Calculated properties

At the PBE+D3(BJ) level, CdI2-type HfSe$_{2}$ shows an atomic volume of 24.2 Å^3/atom. At the PBEsol level, carbon-site phosphorus (site 3 of 4) in Si$_{2}$CGe (#156) (1 in 12) shows a near-Fermi-level density of states (DOS, window half-width ≈ 0.4 eV) of 0.197 states/eV per atom. According to PBE, PtPdSi$_{2}$ (#26) has a formation energy per atom of -0.60 eV per atom. According to PBEsol, the (100) surface plane of WGeSi (#12) (16.0 Å film) has a mean distance to the closest neighbouring atom of 2.613 Å, a geometric slab thickness excluding atomic radii of 14.95 Å and a closest atom–atom distance of 2.525 Å. According to SevenNet-0 (machine-learned potential), the neutral platinum vacancy in PtPdNi$_{2}$ (#47) (32-atom cell, from the pure elements) has a formation enthalpy of 1.91 eV. At the PBE level, a sheet of ordered GeS$_{0.5}$Se$_{0.5}$ shows an EA of 3.36 eV. According to PBEsol, MgV$_{2}$O$_{6}$ (#38) (remark: doubtful) has an electron effective mass m* of 1.71 m0. According to PBEsol, MgSn4Se3Te2 (Cm) (remark: doubtful: it includes the strain energy of another functional's geometry) has a formation energy per atom of -0.47 eV per atom. At the vdW-DF-cx level, the (101) surface of CuO (P42/mmc) (5.0 Å film) shows an E$_{vac}$ − E$_{F}$ of 5.69 eV. In experiments on CuO (tenorite, C2/c), the work function is 5.3 eV. At the optB88-vdW level, the (001) surface plane of ordered Ge$_{0.5}$Si$_{0.5}$O$_{2}$ (#4) (21.4 Å film) shows an ionization energy of 8.28 eV. At the SevenNet-0 (machine-learned potential) level, SnSi$_{2}$CGe$_{2}$ (#156) shows a formation energy per atom of 0.37 eV per atom. At the MACE-MPA-0 (machine-learned potential) level, PtCu5 (P-3m1) shows a formation energy per atom of -0.04 eV per atom. At the PET-MAD-S 1.6 (machine-learned potential) level, Ta$_{2}$NbTe$_{6}$ (#12) shows an atomic volume of 28.4 Å^3/atom. At the r2SCAN level, a neutral phosphorus antisite on the aluminum site (site 4 of 4) in ordered AlP$_{0.75}$Sb$_{0.25}$ (#8) (32-atom cell, from the pure elements) shows a formation enthalpy of 3.40 eV. At the r2SCAN level, Rh3Co2Al5 (C2/m) shows a near-Fermi-level density of states (DOS, window half-width ≈ 0.2 eV) of 0.323 states/eV per atom. At the PBE level, Heusler Ni$_{2}$MnIn shows a net magnetic moment μ of 1.06 μB per atom. Experiment gives it a saturation moment per atom of 1.143 μB (low-temperature magnetization). According to B3LYP, the neutral indium vacancy (site 6 of 6) in In$_{6}$AlP$_{2}$As$_{5}$ (#1) (28-atom cell) (remark: doubtful) has a net magnetic moment of the simulation cell (spin only) of 0.500 μB and a max. atomic spin moment m$_{s}$ of 0.133 μB. According to SevenNet-0+D3(BJ) (machine-learned potential), ZrTi3SO7 (Cm) has a largest normal-mode wavenumber at the simulation cell's Brillouin-zone center of 807.7 cm⁻¹. At the PBE level, the (0001) surface plane of geikielite (MgTiO$_{3}$) (4.7 Å film) shows a surface energy σ of 1.71 J m⁻². According to PBEsol, Y$_{3}$AlIn$_{2}$N$_{6}$ (#156) has an enthalpy of mixing ΔH$_{mix}$ from the P3m1 end members YAlN$_{2}$ and YInN$_{2}$ of 14.87 meV per atom and a directionally averaged hole effective mass (harmonic mean) of 2.251 m0. At the PBEsol level, ordered AlP$_{0.2}$As$_{0.8}$ (#44) shows a directionally averaged hole effective mass (harmonic mean) of 0.412 m0, a G$_{VRH}$ of 40.48 GPa, a Young's modulus (Voigt–Reuss–Hill average) of 102.9 GPa, a Hill-averaged Poisson ratio of 0.271 and an empirical-model Hv of 6.113 GPa. According to PBEsol, a neutral native iodine interstitial in CsCl-type TlI (32-atom cell, I-rich) (remark: doubtful) has a formation enthalpy of 1.28 eV. According to PBEsol, NaCl-type ScBi has a near-Fermi-level density of states (DOS, window half-width ≈ 0.2 eV) of 0.198 states/eV per atom and a ⟨v$_{F}$⟩ of 6.443 10⁵ m/s. At the PET-MAD-S 1.6 (machine-learned potential) level, a neutral native zinc interstitial in ordered Cd$_{0.4}$Zn$_{0.6}$S (#8) (30-atom cell, from the pure elements) shows a formation enthalpy of 2.48 eV.